Computed values

crystal  space group  case  method  V/N [Å³ per atom]  lab value
BeO  F-43m  -1.5% biaxial strain in the (001) plane  Tersoff (force field)  7  unstrained BeO (P63mc): volume 6.90 Å³/atom (diffraction)
Mg2Pb2SnS5  R3m  at 3 GPa  SOGGA  21  -
SrPt2GeAl  I-4m2, No. 119  -  MACE-MPA-0 (machine-learned potential)  20  -
In4GaN3As2  R3m  -  N12  19  -
HfNb2O7  Pa-3, No. 205  at p = 6 GPa  DFT (PBEsol)  15  -
Cu2CdGeS2Te2  Fmm2, No. 42  -  PET-OMat-S (machine-learned potential)  25  -
In2Ga3As5  I-4m2  -  DFT (PBEsol)  25  -
HgInPSe  R3m  -  r2SCAN meta-GGA  27  -